{"compound": "triclinic Cd₂Si₃GeO₁₀", "space_group": "P-1", "method": "MACE-MPA-0 (machine-learned potential)", "G_H [GPa]": 78.81, "Hill-averaged Young's modulus [GPa]": 200.2, "isotropic Poisson ratio (VRH)": 0.270, "polycrystalline longitudinal elastic wave velocity v_l [km/s]": 6.941, "transverse wave speed c_T in a polycrystalline solid [km/s]": 3.893, "Debye temperature derived from elastic moduli [K]": 583.4}
{"compound": "Cs2AgAuTiS4", "space_group": "C222", "system": "at 1.5 GPa", "method": "HISS+SOC", "theoretical lowest direct band-gap energy E_dir [eV]": 3.019}
{"compound": "cubic CaIn₂S₄", "method": "PBEsol", "average volume per atom [Å³ per atom]": 24, "experiment": "volume = 22.33 Å³/atom (diffraction)"}
{"compound": "TaMo2Si6", "space_group": "C222", "method": "TPSS", "density of states N(E) averaged over approximately E_F ± 0.2 eV [states/eV per atom]": 0.280}
{"compound": "rhombohedral cesium iridium telluride (CsIrTe₂)", "space_group": "R-3m", "method": "SevenNet-l3i5 (machine-learned potential)", "average volume per atom [Å³ per atom]": 31}
{"compound": "Hf2ZrSSe5", "space_group": "Cm", "system": "+2% biaxial strain in the (001) plane", "method": "DD-r2SCANH", "theoretical lowest direct band-gap energy E_dir [eV]": 2.216}
{"compound": "trigonal lithium aluminum sulfide (LiAlS₂)", "space_group": "P-3m1", "method": "SCAN+rVV10", "formation enthalpy [eV per atom]": -1.5}
{"compound": "hexagonal rubidium yttrium thallium sulfide (RbY₂TlS₄)", "space_group": "P-6m2", "method": "LDA", "remark": "doubtful: it includes the strain energy of another functional's geometry", "formation enthalpy [eV per atom]": -1.8}
{"compound": "tetragonal barium calcium selenide (Ba₃CaSe₄)", "space_group": "P4/mmm", "system": "-3% uniaxial strain along [110]", "method": "TASK", "theoretical energy band gap [eV]": 3.2}
{"compound": "tetragonal intermetallic MgPt₂Ga", "space_group": "I4/mmm", "method": "PBEsol", "wavenumber of the lowest-lying optical phonon at the Brillouin zone centre (negative if imaginary) [cm⁻¹]": 65.81, "phonon-limited in-plane resistivity ρ_ab at room temperature [μΩ·cm]": 8.069, "phonon contribution to the c-axis resistivity at room temperature [μΩ·cm]": 3.227, "electron-phonon coupling constant λ": 0.225, "mean free path l_e of conduction electrons at room temperature [nm]": 26.69}
{"compound": "CaNi2PdZn2", "space_group": "P-3m1", "method": "MACE-MPA-0 (machine-learned potential)", "single-crystal elastic constant C44 [GPa]": 31.92, "isotropic Poisson ratio (VRH)": 0.283, "polycrystalline longitudinal elastic wave velocity v_l [km/s]": 4.079, "transverse wave speed c_T in a polycrystalline solid [km/s]": 2.243, "Debye temperature derived from elastic moduli [K]": 292.1}
{"compound": "trigonal intermetallic WMoAgAl₉", "space_group": "P312", "method": "PBEsol", "remark": "doubtful", "phonon-limited in-plane resistivity ρ_ab at room temperature [μΩ·cm]": 180.2, "phonon contribution to the c-axis resistivity at room temperature [μΩ·cm]": 167.8, "electron-phonon coupling constant λ": 2.260, "mean free path l_e of conduction electrons at room temperature [nm]": 2.991}
{"compound": "monoclinic In₃GaTe₂SeS", "space_group": "Cm", "method": "optB88-vdW", "theoretical energy band gap [eV]": 0.4}
{"compound": "rhombohedral scandium aluminum nitride (Sc₃Al₂N₅)", "space_group": "R-3m", "system": "+2% biaxial strain in the (0001) plane", "method": "PBEsol", "average volume per atom [Å³ per atom]": 10}
{"compound": "CuMoF6", "space_group": "R-3", "method": "PBEsol+SOC", "theoretical energy band gap [eV]": 0.0}
{"compound": "Mg2H2O3", "space_group": "P-3m1", "system": "-2% uniaxial strain along [11-20]", "method": "PET-OMAD-S+D3(BJ) (machine-learned potential)", "remark": "without LO-TO splitting", "top zone-centre optical mode [cm⁻¹]": 3745}